Computed values

Ni6PtFe in P4/mmm, tetragonal was studied in revPBE, where its density of states within about 0.2 eV of the Fermi energy equals 1.180 states/eV per atom, its spin polarisation of the electronic states near the Fermi level equals -65.87 % and its highest spin magnetic moment among all atomic sites equals 2.906 Bohr magnetons.

Within PBEsol, C5Si7 in Cm, monoclinic is found to have an average C-site bond length (4 nearest neighbors) of 1.847 angstrom.

fluorite cerium dioxide ((111) in-plane biaxial strain of +2%) was studied in r²SCAN0, where its calculated direct band gap equals 4.715 eV. In experiments on unstrained CeO2 (fluorite, Fm-3m), the smallest direct gap is 3.37 eV (powder, diffuse reflectance).

NiPdSi2 in P21/m, monoclinic ((001) in-plane biaxial strain of +2%) was studied in MACE-MPA-0 (machine-learned potential), where its energy relative to the unstrained structure equals 6.710 meV/atom and its average in-plane stress (tensile positive) equals 3.855 GPa.

Within PBE, Fe4RuB2Si in I4/mcm, tetragonal is found to have a V/N of 10.2 Å3/atom.

Within PBE, AuCrS2 in P-3m1 is found to have a magnetization M of 0.75 Bohr magnetons per atom.

Al2TaTi in P4/mmm, tetragonal was studied in BLYP, where its formation energy from the elements equals -0.32 eV atom⁻¹.

Within LDA, Cd5Hg2S7 in R3m is found to have a formation energy from the elements of -0.56 eV atom⁻¹.

Within HSE06, Sn2Pb2O5Te in I422, tetragonal (at p = 2 GPa) is found to have a calculated VBM–CBM gap of 0.00 eV.

Ti2BiKO6 in P4/mmm, tetragonal was studied in HSEsol, where its calculated direct band gap equals 3.687 eV. In the lab, K0.5Bi0.5TiO3 (alloy, P4mm) shows an optical gap of 3.01 eV (ceramic, direct-gap Tauc plot, UV-visible Tauc plot).

Within PBEsol, zinc(II) selenide is found to have a Voigt–Reuss–Hill shear modulus of 29.24 GPa, a Young's modulus E in the Hill approximation of 76.08 GPa, an elastic stiffness constant C11 of 88.35 GPa, an elastic stiffness constant C12 of 51.49 GPa and an elastic stiffness constant C44 of 39.84 GPa. When it is measured, the shear modulus is 29 GPa (polycrystal, 298 K), the Young's modulus is 67.2 GPa (polycrystal, 298 K, chemical vapour deposited), the C11 is 87.2 GPa (zinc blende), the C12 is 48.8 GPa (cubic ZnS structure) and the C44 is 39.84 GPa (zinc blende).

SnCs2Br3I3 in Fmm2, orthorhombic was studied in PET-MAD-S 1.6+D3(BJ) (machine-learned potential), where its V/N equals 39.3 Å3/atom.

Within PBE, rock-salt CdTe in Fm-3m (+1% biaxial strain in the (001) plane, other dimensions held) (remark: doubtful) is found to have a density of states at the Fermi level of 0.532 states/eV per atom.

Within SevenNet-0 (machine-learned potential), TiHI in P63/mmc, hexagonal is found to have a V/N of 23.8 Å3/atom.

double perovskite strontium magnesium tungstate in I4/m, tetragonal ((001) in-plane biaxial strain of -1%) was studied in PBEsol, where its energy relative to the unstrained structure equals 2.130 meV/atom and its average in-plane stress (tensile positive) equals -2.560 GPa.

silicon dioxide in Ama2, orthorhombic was studied in GLLB-SC (remark: doubtful), where its m_h* (harmonic average over directions) equals 5.099 m₀.

Within GFN1-xTB (tight binding), Ga3PAs2 in Cc, monoclinic is found to have an energy relative to the Imm2 ordering of -0.194 meV/atom.

Ga2ScY3N6 in Pmmm, orthorhombic was studied in PBEsol, where its calculated VBM–CBM gap equals 0.00 eV.

Within r2SCAN, Heusler AlRu2Ti is found to have a density of states within about 0.2 eV of the Fermi energy of 0.833 states/eV per atom and an avg. Fermi velocity v_F of 3.515 10⁵ m/s.

antimony(III) telluride in R-3m, rhombohedral (+4.5% [11-20] uniaxial strain) was studied in PBE+D3, where its calculated VBM–CBM gap equals 0.00 eV. When unstrained Sb2Te3 (rhombohedral, R-3m) is measured, the band gap is 0.3 eV.

In4AlGa3P6As2 in Pm (-2.4% biaxial strain in the (001) plane, other dimensions held) was studied in PBE (remark: doubtful: the gap is so narrow that the bands may be inverted), where its m_h* (harmonic average over directions) equals 0.134 m₀.

Cu2MgHfS4 in P-3m1 was studied in MACE-MPA-0 (machine-learned potential), where its V/N equals 21.0 Å3/atom.

CuLiSi2 in Cmcm, orthorhombic was studied in PBE, where its calculated density equals 3.411 g/cc, its average nearest-neighbour interatomic distance equals 2.459 angstrom, its lattice parameter along the a axis equals 3.624 angstrom, its b equals 18.31 angstrom, its length of lattice vector c equals 3.717 angstrom and its average Cu-site bond length (5 nearest neighbors) equals 2.406 angstrom.

A free-standing 2D crystal of nickel(II) oxide was studied in PBE, where its magnetization M equals 0.50 Bohr magnetons per atom.